Simulation summary

compound  symmetry  system  theory  result  experiment
Mg2GeO4  Imma  on the lattice of Mg2ZrO4  HSE06  computed smallest direct gap 4.036 eV  Mg2GeO4 (spinel, Fd-3m): optical gap = 5.1 eV (film, spectroscopic ellipsometry)
Sr₂H₄SeS₃  Cm  -3% strain applied along the [001] axis  evGW0@PBEsol  computed smallest direct gap 5.422 eV  -
TiRuAl2  F-43m  at 12 GPa  B1WC  computed smallest direct gap 1.306 eV  -
InAl2N3  Imm2  +1.2% biaxial strain in the (001) plane  PBEsol  computed smallest direct gap 1.782 eV  -
wurtzite BeO  -  -  DD-RSH-CAM  computed smallest direct gap 11.70 eV  band gap = 10.5 eV (wurtzite, approximate value)
Ba₂SrCaS₄  P2/m  +2.25% strain applied along the [100] axis  PBEsol  computed smallest direct gap 2.002 eV  -
GeSi₅  I4̄m2  -2.4% strain along the [001] axis, no transverse cell relaxation  AK13  computed smallest direct gap 1.201 eV  -
rock-salt SrO  Fm3̄m  +1.6% biaxial strain parallel to (001), zero out-of-plane strain  r2SCAN  computed smallest direct gap 3.889 eV  SrO (Fm-3m): smallest direct gap = 5.79 eV (at X, at an unstated temperature, by optical measurements, on a single crystal)
Mg₂Al₂Se₃Te₂  P3̄m1  -  DD-r²SCANH  computed smallest direct gap 3.558 eV  -
AlBNP  Pmc2₁  under biaxial strain of +3% in the (001) plane  PBEsol  computed smallest direct gap 0.534 eV  -
BaSr₃Mg₂As₄  Cm  -  DD-r²SCANH  computed smallest direct gap 2.053 eV  -
Al₃BN₂P₂  P4̄m2  under biaxial strain of +1.6% in the (001) plane  HSE06  computed smallest direct gap 1.359 eV; energy relative to the unstrained cell 4.760 meV/atom; mean in-plane stress, positive in tension 3.653 GPa  -
Sr₂OPo  P4/nmm  [001]–[110] shear strain: +4.5%  RS-DDH  computed smallest direct gap 2.931 eV  -
Mg₂BN₂Br  C2/c  -  PBEsol+SOC  computed smallest direct gap 3.704 eV  -
CsAcF₄  P4/mmm  +3% strain applied along the [001] axis  HSEsol  computed smallest direct gap 8.050 eV  -
Pb₂SnSeTe₂  Imm2  -  r2SCAN  computed smallest direct gap 0.436 eV  -
In₅GaP₄Sb₂  C222  +1% strain along the [010] axis, no transverse cell relaxation  r2SCAN  computed smallest direct gap 0.303 eV  -
K₂CuGaF₆  C2/m  -  HSE06  computed smallest direct gap 4.682 eV  -
AlBN2  P-4m2  -1% biaxial strain in the (001) plane  r2SCAN  computed smallest direct gap 3.770 eV  -
InGa₂AlAs₄  I4̄2m  -  HSE06  computed smallest direct gap 1.302 eV  -
Ba₂Lu₂O₅  P4/mmm  -  DSH+SOC  computed smallest direct gap 4.704 eV  -
Pb₄SSe₂Te  R3m  -  PBE0  computed smallest direct gap 1.481 eV  -
K₂HgSnSe₄  I4̄2m  under biaxial strain of +1.5% in the (001) plane  r²SCANh  computed smallest direct gap 2.566 eV; energy relative to the unstrained cell 1.793 meV/atom; mean in-plane stress, positive in tension 0.693 GPa  -
ordered CdSe₀.₆Te₀.₄  Imm2  under biaxial strain of +1.6% in the (010) plane  r2SCAN  computed smallest direct gap 0.899 eV  CdSe0.6Te0.4 (hexagonal, P63mc): band gap = 1.55 eV (film, optical absorption)
KHI2  C2/c  -  r²SCAN+rVV10  computed smallest direct gap 4.484 eV  -
antiperovskite Sr3SnO  Pm-3m  +1.6% uniaxial strain along [001], other dimensions held  HSE12  computed smallest direct gap 0.331 eV; energy relative to the unstrained cell 2.133 meV/atom; uniaxial stress, positive in tension 1.575 GPa  -
Ga₃P₂As  Imm2  -  rVV10  computed smallest direct gap 1.184 eV  -
BaMgBiBr  R3̄m  -  PBEsol  computed smallest direct gap 1.116 eV  -
rock-salt MgTe  -  +4.5% biaxial strain parallel to (111), zero out-of-plane strain  HSE06  computed smallest direct gap 2.153 eV  unstrained MgTe (F-43m): band gap = 3.6 eV
ScTlSnBr₆  P312  +1.5% strain along the [11̄00] axis, no transverse cell relaxation  HSE06  computed smallest direct gap 3.685 eV  -
CdZnSi2P4  I-4  -  PBEsol  computed smallest direct gap 1.360 eV  -
GaAlAsSb  Pmm2  -1.5% biaxial strain parallel to (001), zero out-of-plane strain  HSE06  computed smallest direct gap 1.079 eV  -